DFT results

[PBEsol] MnGe2 in P4/mmm, no spin: volume = 14.4 Å³/atom
[PET-OMat-S (machine-learned potential)] tetragonal Ba6 Ge1 O2 Si1 in I-42m, #121, -3% [110] uniaxial strain: energy relative to the unstrained cell = 4.493 meV/atom, uniaxial stress, positive in tension = -1.551 GPa
[PBEsol] Ir2Ni4Al2C in P4/mmm: density of states within about 0.2 eV of the Fermi level = 0.243 states/eV per atom
[HISS] CuZnS2O8 in C2/m, +1.5% biaxial strain in the (001) plane: largest spin moment on one atom = 0.847 μB
[MACE-MPA-0 (machine-learned potential)] AgCNTe in Pnnm: formation energy = 0.30 eV/atom
[r2SCAN] Cd6ZnS2Se5 in R3m, -1.2% biaxial strain in the (0001) plane: hole mass (harmonic mean over directions) = 0.306 m_e, energy relative to the unstrained cell = 2.545 meV/atom, mean in-plane stress, positive in tension = -1.112 GPa
[SevenNet-l3i5 (machine-learned potential)] HfZr2Pt2NiAl3 in Cm: elastic Debye temperature = 200.2 K
[AK13] Ba6Ni5O15 in R32, +2% biaxial strain in the (10-10) plane, other dimensions held: largest spin moment on one atom = 1.611 μB
[Stillinger-Weber (force field)] rhombohedral Cd5 Hg2 S7 in R3m, #160: volume = 24.9 Å³/atom
[HISS] UMn2Ge2 in I4/mmm, +3.6% biaxial strain in the (001) plane (remark: doubtful): volume = 20.8 Å³/atom; vs expt.: unstrained UMn2Ge2 (I4/mmm): volume = 17.12 Å³/atom (diffraction)
[AK13] trigonal Al1 In1 P2 in P3m1, #156, constrained to the InAlAs2 lattice: hole mass (harmonic mean over directions) = 0.408 m_e
[PBEsol+DMFT] triclinic Cr3 Se4 in P-1, #2, biaxial ε∥ = +1.5%, (001) plane: largest lasting moment of a d shell in the paramagnet = 3.381 μB, largest instantaneous moment of a d shell = 3.608 μB
[HSE06] GdAg2In in Fm-3m: net magnetic moment = 1.81 μB/atom
[HSE06+D3] triclinic C9H8ClNO3 in P-1, #2: longest distance from N to its first shell of neighbours = 1.373 Å
[LDA] cubic Cr1 Tl1 in Fd-3m, #227: net magnetic moment = 0.00 μB/atom
[SCAN+rVV10] tetragonal Fe2 Ni5 W1 in I4/mmm, #139 (remark: doubtful: it includes the strain energy of another functional's geometry): formation energy = 0.04 eV/atom
[PET-OMat-S (machine-learned potential)] monoclinic Co2 Nb1 in C2/m, #12: volume = 12.9 Å³/atom; vs expt.: Co2 Nb1 (Fd-3m): volume = 12.95 Å³/atom (diffraction)
[MACE-MPA-0 (machine-learned potential)] SrSnSe2 in P4/mmm: lowest optical phonon at the zone centre (negative if imaginary) = -76.00 cm⁻¹
[CHGNet 0.3.0 (machine-learned potential)] tetragonal Bi2 Cl1 La1 O4 in P4/mmm, #123, biaxial ε∥ = +0.5%, (001) plane: volume = 18.5 Å³/atom
[r2SCAN] trigonal C2 Hf2 Ti1 W3 in P3m1, #156, biaxially strained by +2.25% in the (0001) plane, cell otherwise fixed: density of states within about 0.2 eV of the Fermi level = 0.893 states/eV per atom, energy relative to the unstrained cell = 20.81 meV/atom, mean in-plane stress, positive in tension = 9.682 GPa
[HSE03] monoclinic Cr2 Mn1 O8 Ta1 in Cm, #8: largest spin moment on one atom = 2.737 μB
[HSE06] orthorhombic Au2 Mg1 Y1 in Amm2, #38: calculated band gap = 0.00 eV
[r2SCAN] hexagonal Al2 C1 Ga1 in P6_3/mmc, #194: bulk modulus = 116 GPa
[PET-OMAD-S (machine-learned potential)] monoclinic Al8 As1 N4 P3 in Cm, #8, +0.75% [010] uniaxial strain: volume = 14.8 Å³/atom
[r2SCAN] rhombohedral Al4 Pt1 Ru3 in R-3m, #166, biaxial ε∥ = +1.5%, (0001) plane (remark: doubtful: the average over energy may be far from the value at the Fermi level itself, and can even change the other way): density of states within about 0.2 eV of the Fermi level = 0.315 states/eV per atom
[PBEsol+DMFT] TiCo in Pm-3m, +2% biaxial strain in the (110) plane: largest lasting moment of a d shell in the paramagnet = 0.430 μB, largest instantaneous moment of a d shell = 1.625 μB, mass enhancement of the quasiparticles = 1.611
[r2SCAN] rhombohedral Ca1 In2 Pt4 Sn1 in R-3m, #166 (remark: doubtful: it includes the strain energy of another functional's geometry): formation energy = -0.58 eV/atom
[PBEsol] Ni3Sn4 in C2/m, -3.6% uniaxial strain along [100], other dimensions held: energy relative to the unstrained cell = 15.74 meV/atom, uniaxial stress, positive in tension = -8.269 GPa
[TM] alpha-ThSi2-type LaSi2: formation energy = -0.79 eV/atom; vs expt.: formation enthalpy = -183 kJ/mol (298 K)
[rev-vdW-DF2] monoclinic Cr1 Te2 in C2/m, #12, constrained to the VTe2 lattice: calculated band gap = 0.00 eV
[LDA] orthorhombic Ca2 Hf1 Ir4 Nb3 in C222, #21, at 2 GPa: density of states within about 0.2 eV of the Fermi level = 0.392 states/eV per atom
[r2SCAN] monoclinic Ir4 Mo1 Ni2 W5 in Cm, #8, biaxial ε∥ = +2.4%, (001) plane: longest distance from Ni to its first shell of neighbours = 2.820 Å, strain normal to the (001) plane = -2.443 %